r2SCAN+U run on rhombohedral VMn2LiO6 (R3) finished: largest site-resolved magnetic moment = 2.92 μB, magnetic polarization J = 0.99 T, lowest energy among non-FM spin configurations, referenced to FM = 33 meV per magnetic atom
r2SCAN+U run on Sr2CoTiO6 (Fm-3m) finished: theoretical minimum direct band gap = 0.95 eV
r2SCAN run on hexagonal V3Ta4 (P6/mmm) finished: ρ_calc = 12.87 g/cm3, energy relative to the most stable decomposition products = 44 meV per atom, cohesive energy per atom = 6.59 eV atom⁻¹, electronic DOS g(E_F) = 1.01 per eV per atom
r2SCAN run on monoclinic V2LiO4 (P2/m) finished: average volume per atom = 9.0 Å3/atom; vs observed: V2LiO4 (Fd-3m): volume = 10.00 Å³/atom (295 K, diffraction)